Computed values

BEEF-vdW run on Ga6IrTeSe [P-62c] (remark: doubtful: it includes the strain energy of another functional's geometry) finished: energy of formation = -0.1 eV/atom
PBEsol run on B4 MgSe, -0.75% uniaxial strain along [11-20] finished: volume = 26 Å³/atom
HSE06 run on YBiIn2O6 [P-6m2] finished: energy of formation = -2.0 eV/atom
MACE-MPA-0 (machine-learned potential) run on tetragonal Ni3Co4 [I4/mmm] finished: energy of formation = 0.1 eV/atom
PBEsol run on rhombohedral LaCrH6 [R-3m] (remark: not the ground state) finished: energy of formation = -0.2 eV/atom
PET-OMAD-S (machine-learned potential) run on monoclinic Ca2Fe2Pb2C [C2/m], -3% biaxial strain in the (001) plane finished: volume = 19 Å³/atom
PBEsol run on La2FeTe [R-3m], on the lattice of La2GaTe finished: bulk modulus = 33 GPa
MACE-MPA-0 (machine-learned potential) run on orthorhombic Ga2AlN2P [Imm2] finished: bulk modulus = 108 GPa
SevenNet-0 (machine-learned potential) run on tetragonal Cs2LiLuI6 [P4/mmm], P4/mmm order with 33% unlike pairs finished: energy relative to the Fm-3m order = 55.26 meV/atom
r2SCAN+rVV10 run on trigonal TaVSSe3 [P3m1] finished: volume = 21 Å³/atom
TASK run on orthorhombic Pb3SnSe3Te [Amm2], -1% biaxial strain in the (001) plane finished: theoretical band gap = 0.5 eV
rev-vdW-DF2 run on rhombohedral GaS [R-3m], +2% biaxial strain in the (10-10) plane finished: volume = 23 Å³/atom; vs experiment: unstrained GaS (P63/mmc): volume 21.57 Å³/atom (diffraction)
HSE06+BSE run on triclinic H3Se2 [P1] finished: binding energy of the lowest direct exciton = 1.885 eV, energy of the lowest bright exciton = 3.223 eV
PBEsol+DMFT run on trigonal Nb3Si5C8 [P3m1] finished: largest lasting moment of a d shell in the paramagnet = 0.107 μB, largest instantaneous moment of a d shell = 1.632 μB, mass enhancement of the quasiparticles = 1.067
PBEsol run on trigonal Ba3Fe2GeO9 [P-3m1] finished: bulk modulus = 163 GPa
r2SCAN run on Hg5BeS3Se3 [P3m1] finished: volume = 26 Å³/atom
r2SCAN run on trigonal Ga2AlAs2Bi [P3m1], on the lattice of Ga2AlAs2Sb finished: shear modulus (Hill average) = 35.85 GPa, Young's modulus (Hill average) = 91.62 GPa, elastic constant C11 = 121.2 GPa, elastic constant C12 = 47.20 GPa, elastic constant C13 = 33.54 GPa, elastic constant C33 = 148.3 GPa
PET-OMAD-S (machine-learned potential) run on rhombohedral WTi2Si2C5 [R3m], at 10 GPa finished: volume = 11 Å³/atom
PET-OMat-S (machine-learned potential) run on tetragonal Ti2VAu [P42/mmc] finished: bulk modulus = 147 GPa
r2SCAN run on La2YIn3Te6 [C2/m] finished: hole mass (harmonic mean over directions) = 0.208 m_e, shear modulus (Hill average) = 17.82 GPa, Young's modulus (Hill average) = 44.49 GPa, Poisson's ratio (Hill average) = 0.248, longitudinal speed of sound in a polycrystal = 3.076 km/s
N12-SX run on kesterite CdCu2GeSe4, on the lattice of MgCu2GeSe4 finished: theoretical smallest direct gap = 1.058 eV, median energy of the optical transitions = 4.497 eV; vs experiment: unstrained CdCu2GeSe4 (α, stannite type, I-42m): band gap 1.29 eV
r2SCAN run on rhombohedral Sc2SbSe [R-3m], -3.6% biaxial strain in the (11-20) plane, other dimensions held finished: mean distance to the nearest neighbour = 2.705 Å, shortest distance from Se to its first shell of neighbours = 2.674 Å, longest distance from Se to its first shell of neighbours = 2.734 Å
HSE06 run on tetragonal Hf4VC2N3 [I4mm] (remark: doubtful: it includes the strain energy of another functional's geometry) finished: energy of formation = -1.3 eV/atom
PET-MAD-S 1.6 (machine-learned potential) run on rhombohedral Sn2Pb3Se3Te2 [R-3m] finished: energy of formation = -0.5 eV/atom